Calculated properties

Task: estimate the HSE12s result for a (100) slab of BaAg₂SiS₂Te₂ [C2, no. 5] (10.7 Å film) (remark: doubtful: it includes the strain energy of another functional's geometry).
Answer: surface energy 0.17 J/m²

Q: What does WC give for an In-on-Si substitution (InSi) in akimotoite (magnesium metasilicate) (1 in 8) (remark: doubtful: it includes the strain energy of another functional's geometry)?
A: The substitution energy is 6.75 eV.

Task: estimate the mBEEF result for La₃IrSn₃Ge₂ (lanthanum iridium tin germanide) [P6̄2m, no. 189] (remark: doubtful: it includes the strain energy of another functional's geometry).
Answer: energy of formation -0.77 eV per atom

Task: estimate the HSE06 hybrid DFT result for a Sn-on-Bi substitution (SnBi) (3-fold site) in Bi₂OS₂ [Cmc2₁, no. 36] (1 in 12).
Answer: calculated widest gap near the Fermi level 0.608 eV, calculated gap between filled and empty levels 0.559 eV, net spin moment of the cell 1 μB and largest spin moment on one atom 0.138 μB
Measurements on undoped Bi2OS2 (tetragonal layered, CeOBiS2 type, P4/nmm) find a band gap of 0.99 eV (powder, diffuse reflectance).